First-principles data

Within PBE0@PBE, a 2D form of InTe (biaxially strained in plane by +1%) is found to have a calculated smallest valence-to-conduction band gap at the same k-point of 2.438 eV.

Within PBE+D3(BJ), cubic ordered Mg0.75Cd0.25O [Pm-3m, #221] (+2% biaxial strain in (001), no Poisson relaxation) is found to have a calculated smallest valence-to-conduction band gap at the same k-point of 2.817 eV.

In experiments on WSSe (alloy, P63/mmc), the optical gap is 1.77 eV (1 layer, micro-photoluminescence peak). 2H-WSSe (+1% biaxial strain parallel to (0001)) was studied in DFT (LDA), where its calculated smallest valence-to-conduction band gap at the same k-point equals 1.597 eV.

Within GW (G0W0@PBEsol), tetragonal ordered PbHf0.5Ti0.5O3 [P4/mmm, #123] is found to have a calculated smallest valence-to-conduction band gap at the same k-point of 2.945 eV.

Within GW (G0W0@PBE), CdZnTe2 [P-4m2] is found to have a calculated smallest valence-to-conduction band gap at the same k-point of 1.694 eV.

Within HSE06@PBE, trigonal ordered Ga0.625Al0.375Se0.75S0.25 [P3m1, #156] (-1% biaxial strain parallel to (0001)) is found to have a calculated smallest valence-to-conduction band gap at the same k-point of 2.076 eV.

Within HSEsol, tetragonal ordered Sn0.5Ge0.5O2 [P-421m, #113] is found to have a calculated smallest valence-to-conduction band gap at the same k-point of 2.803 eV.

Sc4InGaN6 [Pm] was studied in DFT (LDA), where its calculated smallest valence-to-conduction band gap at the same k-point equals 0.969 eV.

brownmillerite Sr2In2O5 [Ima2] (+1.6% uniaxial strain along [100], other dimensions held) was studied in HSE06@PBE, where its calculated smallest valence-to-conduction band gap at the same k-point equals 2.222 eV.

rhombohedral Mg2AsI [R3m, #160] (+3% biaxial strain in (0001), no Poisson relaxation) was studied in PBE+D3(BJ), where its calculated smallest valence-to-conduction band gap at the same k-point equals 0.730 eV.

Within DFT-PBEsol, a 2D form of ZnSnSSe is found to have a calculated smallest valence-to-conduction band gap at the same k-point of 0.631 eV.

trigonal MgBaNa2PNO8 [P3, #143] was studied in PBE0@PBE, where its calculated smallest valence-to-conduction band gap at the same k-point equals 7.403 eV.

tetragonal ordered Hf0.5Ti0.5O2 [P-4m2, #115] (keeping the HfZrO4 lattice) was studied in GW (G0W0@LDA), where its calculated smallest valence-to-conduction band gap at the same k-point equals 3.720 eV.

Within DFT-PBEsol, cubic TiMg4SiO8 [F-43m, #216] is found to have a calculated smallest valence-to-conduction band gap at the same k-point of 4.650 eV.

Within DFT-PBE, trigonal ordered CuIn0.5Al0.5O2 [P-3m1, #164] (under uniaxial strain of -1.5% in the [0001] direction) is found to have a calculated smallest valence-to-conduction band gap at the same k-point of 1.314 eV.

Measurements on SiC (3C, F-43m) find a smallest direct gap of 6.0 eV (298 K). 4H-SiC [P63mc] was studied in PBE+D3(BJ), where its calculated smallest valence-to-conduction band gap at the same k-point equals 3.349 eV.

Within HSE06@PBE, CsRb3H4 [Pm-3m] (+1.5% uniaxial strain along [110]) is found to have a calculated smallest valence-to-conduction band gap at the same k-point of 3.358 eV.

Within DFT-r2SCAN, monoclinic Y3Ga2ScN6 [C2/m, #12] is found to have a calculated smallest valence-to-conduction band gap at the same k-point of 1.725 eV.

When ZnSrO2 (Pnma) is measured, the band gap is 3.95 eV (nanostructure, optical absorption edge). Within HSE06@PBE, trigonal ZnSrO2 [P3m1, #156] (external pressure of 0.5 GPa) is found to have a calculated smallest valence-to-conduction band gap at the same k-point of 2.781 eV.

Experiment gives TiCaO3 (orthorhombic perovskite, Pnma) a smallest direct gap of 3.5 eV (Gamma-Gamma, approximate). cubic TiCaO3 was studied in B3LYP, where its calculated smallest valence-to-conduction band gap at the same k-point equals 4.108 eV.

In the lab, MgZn3O4 (alloy, P63mc) shows a band gap of 3.83 eV (film, optical absorption). Within HSE06@PBE, MgZn3O4 [I-42m] (+0.75% biaxial strain in the (001) plane) is found to have a calculated smallest valence-to-conduction band gap at the same k-point of 2.949 eV.

Within DFT-PBE, a 2D form of ordered MgI1.25Br0.75 is found to have a calculated smallest valence-to-conduction band gap at the same k-point of 3.743 eV.

Experiment gives InAgTe2 (I-42d) a smallest direct gap of 1.12 eV (300 K, absorption). tetragonal InAgTe2 [P-4m2, #115] was studied in MS2 (remark: doubtful: the gap is so narrow that the bands may be crossed or inverted), where its calculated smallest valence-to-conduction band gap at the same k-point equals 0.018 eV.

Within GW (G0W0@PBE), NaCl-type LiH (+1% biaxial strain parallel to (001)) is found to have a calculated smallest valence-to-conduction band gap at the same k-point of 4.825 eV.

tetragonal SnZrSr2O6 [I4/m, #87] was studied in DFT-PBE, where its calculated smallest valence-to-conduction band gap at the same k-point equals 3.880 eV.

Within GW (G0W0@PBEsol), orthorhombic ordered Sn0.25Ge0.25Si0.5O2 [Cmm2, #35] is found to have a calculated smallest valence-to-conduction band gap at the same k-point of 4.702 eV.

When unstrained RhNaO2 (R-3m) is measured, the band gap is 1.8 eV (298 K, UV-vis diffuse reflectance). Within HSE06@PBE, O3-RhNaO2 (+3% biaxial strain in (0001), no Poisson relaxation) is found to have a calculated smallest valence-to-conduction band gap at the same k-point of 3.163 eV.

When unstrained Bi2Te3 (R-3m) is measured, the smallest direct gap is 0.18 eV. rhombohedral Bi2Te3 [R-3m, #166] (-1.5% biaxial strain parallel to (0001)) was studied in WC, where its calculated smallest valence-to-conduction band gap at the same k-point equals 0.269 eV.

CuPt-ordered Ga0.5Al0.5As (under uniaxial strain of -2.25% in the [0001] direction) was studied in GW (G0W0@PBEsol), where its calculated smallest valence-to-conduction band gap at the same k-point equals 1.588 eV.

monoclinic ordered Sc0.5Al0.5N [C2/m, #12] (+1.6% biaxial strain parallel to (010)) was studied in DFT-r2SCAN, where its calculated smallest valence-to-conduction band gap at the same k-point equals 2.092 eV.

trigonal Al2YN3 [P3m1, #156] was studied in HSE06@PBE, where its calculated smallest valence-to-conduction band gap at the same k-point equals 3.757 eV.

monoclinic GaB2N2As [Cm, #8] (+2.4% biaxial strain parallel to (001)) was studied in DFT-PBEsol, where its calculated smallest valence-to-conduction band gap at the same k-point equals 0.923 eV.